1. Sr3Si2As4 in C2/c: DFT-HSE06 calculated band gap 1.54 eV
2. Mg3Ga2Ge3 in Pnma, (210) surface: DFT-r2SCAN surface energy 0.68 J/m²
3. C40 CrSi2: DFT (LDA) volume 11.3 Å³ per atom [experiment: volume 12.02 Å³/atom (diffraction)]
4. tau-MnAl in P4/mmm: DFT-r2SCAN energy of the cheapest swap of two unlike atoms 1.11 eV
5. ThZrC2 in R-3m, without spin polarization: DFT-r2SCAN volume 16.1 Å³ per atom
6. Hf5N4 in I4/m, (001) surface: DFT-r2SCAN surface energy 1.63 J/m²
7. GdPd5 in Cmmm, (001) surface: DFT-r2SCAN surface energy 1.56 J/m²
8. WC-type ZrTe, (10-10) surface: DFT-r2SCAN surface energy 1.29 J/m²